According to DFT (r2SCAN), Os2TaIn (311) (Fm-3m) has a specific surface energy of 2.78 J/m^2.
According to r2SCAN+rVV10, NaLi2Sr8Cu2Si4Cl5 (P2/m) has an incompressibility of 35 GPa.
At the DFT (r2SCAN) level, mercury titanate (C2/m) shows a volume of 13.8 Å³ per atom.
According to DFT (r2SCAN), Fe6NiGaN (F-43m) has a magnetic moment of 1.82 Bohr magnetons per atom.
At the r2SCAN+rVV10 level, ordered In0.5Al0.5GeSe (0001) (R3m) (against: TiO2) (remark: from the mean of two unlike faces) shows an ionization potential (semilocal DFT) of 5.10 eV and a semilocal EA of 4.11 eV.
According to DFT (r2SCAN), vanadium(IV) oxide (I4/m) has a crystallographic density D_x of 3.83 g/cm³, an energy above the lowest-energy combination of other phases of 79 meV per atom and a cohesive energy of 6.01 eV/atom. As measured, VO2 (P21/c) has a cohesive energy of 5.96 eV per atom (heats of formation). As measured, VO2 (monoclinic, P21/c) has a density of 4.65 g/cm³ (X-ray density).
According to HSEsol, KBa11Mn23BP24 (Cm) has a crystallographic density D_x of 4.67 g/cm³ and an energy above the lowest-energy combination of other phases of 34 meV per atom.
According to DFT (r2SCAN), barium ruthenium trioxide (P63/mmc) has a volume of 14.5 Å³ per atom. In experiments on BaRuO3 (R-3m), the volume is 13.78 Å³/atom (diffraction).
At the r2SCAN+rVV10 level, CeTeCl (Pnma) (remark: the magnetic order is undecided) shows a maximum local moment m_max of 1.01 μ_B and a μ_0M of 0.00 T.
At the DFT (r2SCAN) level, RbNdS2 (P63mc) (remark: 4f moments left out) shows a magnetic moment of 0.00 Bohr magnetons per atom.
At the r2SCAN0 level, Ca15ZnO16 (I41/amd) shows a magnetic moment of 0.00 Bohr magnetons per atom.
At the hybrid DFT (HSE06) level, KC3ON4H (P21/c) shows a theoretical minimum direct band gap of 3.93 eV.